Simulation summary

According to HSE06, Sr2AlCrO5 (space group Ima2) has a calculated band gap of 3.71 eV.
At the DD-r2SCANH with spin-orbit coupling level, HgCdBe3Se5 (space group P21, no. 4) shows a calculated band gap of 2.96 eV.
According to HSE06, TmLuCl6 (space group C2/c, no. 15) (remark: 4f levels left out) has a calculated band gap of 6.36 eV.
According to rev-vdW-DF2, In3RhS6 (space group Fdd2, no. 43) has a calculated band gap of 0.84 eV.
According to HSE06, Rb2AcF5 (space group Cmcm, no. 63) has a calculated band gap of 7.72 eV.
According to HSE06, Ba6IrO8 (space group Fm-3m) has a calculated band gap of 1.61 eV.
As measured, AgAlTe2 (I-42d) has a band gap of 2.3 eV. According to HSE06+D3, chalcopyrite silver aluminum ditelluride has a calculated band gap of 2.31 eV.
At the HSE06 level, Lu7AgGe4O20 (space group C2/c, no. 15) shows a calculated band gap of 2.37 eV.
At the HSE06 level, PbSbTeSeI (space group Pnma) shows a calculated band gap of 1.65 eV.
According to r2SCAN+D4, LiBiCuSbS4 (space group Pmn21, no. 31) has a calculated band gap of 0.96 eV.
According to DD-r2SCANH with spin-orbit coupling, (CO2)(TeF6) (space group P2/m) has a calculated band gap of 8.82 eV.
Measurements on GaSe (layered) find a band gap of 2.05 eV (300 K, direct). At the GW (G0W0@r2SCAN) level, gallium monoselenide (GaSe) (space group C2/m, no. 12) (start: r²SCAN) shows a calculated band gap of 2.53 eV.
According to HSE06, BiSbTe (space group Pnma, no. 62) has a calculated band gap of 0.08 eV.
At the r2SCAN level, TaNiSb2 (space group Pnma, no. 62) shows a calculated band gap of 0.00 eV.
According to HSE06, BaBe2N2 (space group I4/mcm, no. 140) has a calculated band gap of 2.33 eV.
According to HSE06, BaGdO2F (space group Imma, no. 74) has a calculated band gap of 5.07 eV.
At the HSE06 level, V4P3S (space group P63/mmc, no. 194) shows a calculated band gap of 0.00 eV.
At the HSE06 level, Cd15PdTe15 (space group Pc, no. 7) shows a calculated band gap of 1.08 eV.
According to DD-r2SCANH, AlSF (space group P42/mmc) has a calculated band gap of 5.17 eV.
According to HSE06, Sc3Au3Sb4 (space group I-43d, no. 220) has a calculated band gap of 0.82 eV.
According to PBE0, YBiO2Cl2 (space group Pmm2) has a calculated band gap of 5.33 eV.
In experiments on GaTe (P63/mmc), the smallest direct gap is 1.45 eV (film, optical transmission). At the r2SCAN level, GaTe (space group P63/mmc) shows a calculated band gap of 0.99 eV.
According to GW (G0W0@HSE06), Ag4Mg3TeO8 (space group R-3m, no. 166) (start: HSE06) has a calculated band gap of 2.33 eV.
Experiment gives Li2IrO3 (C2/m) a band gap of 0.34 eV (optical conductivity onset). According to HSE06, lithium iridate (Li2IrO3) (space group C2/c, no. 15) has a calculated band gap of 1.70 eV.
As measured, GaAlO3 (alloy, R-3c) has a band gap of 6.45 eV (film, XPS energy-loss onset). According to HSE06, GaAlO3 (space group Pna21, no. 33) has a calculated band gap of 5.46 eV.
According to HSE06, ScInTiO5 (space group Pnma, no. 62) has a calculated band gap of 4.55 eV.
According to r2SCAN, BaBiO3 (space group P-1) has a calculated band gap of 0.81 eV.
According to HSE06, LiCa2YO4 (space group I41/amd, no. 141) has a calculated band gap of 5.48 eV.
According to G0W0 with spin-orbit coupling, Ca4SiTe2 (space group I-42d, no. 122) has a calculated band gap of 1.82 eV.
According to HSE06, Sc17RuMo2SbO36 (space group P1, no. 1) has a calculated band gap of 2.44 eV.
According to HSE06, aluminium antimonate (AlSbO4) (space group P-421m, no. 113) has a calculated band gap of 3.72 eV.
At the r2SCAN+rVV10 level, BaCaTe2 (space group P63/mmc) shows a calculated band gap of 1.62 eV.